At the r2SCAN level, AlGaN₃Y (space group Cm) (remark: doubtful: it includes the strain energy of another functional's geometry) shows an energy relative to the ordered Cc structure of 4.053 meV/atom.
Experiment gives Fe (Im-3m) a volume of 11.73 Å³/atom (diffraction). According to LDA, Fe (space group I4/mmm) (remark: doubtful) has a mean atomic volume of 9.7 A^3/atom.
In experiments on HfO2 (phase not stated), the band gap is 5.8 eV. At the RPBE level, HfO₂ (space group Pbcn) shows a calculated band gap of 4.87 eV.
According to PBE, AlMn₃ (space group Fm-3m) (remark: not the ground state) has a Debye temperature Θ_D from the average sound velocity of 530.7 K.
At the PBEsol level, Mn3O4 (space group Fdd2) shows an electron effective mass of 1.53 mₑ.
At the PBE level, CeTi2Ga2Sb (space group P4mm) (at 0.5 GPa) shows a mean atomic volume of 21.5 A^3/atom.
In the lab, CdTe (F-43m) shows a band gap of 1.5 eV (sphalerite, at Γ). At the PBEsol level, zincblende CdTe (space group F-43m) shows a calculated direct gap E_g,dir of 0.645 eV.
According to r2SCAN, CsI₄Sb (space group Cmmm) has a heat of formation of -0.93 eV per atom.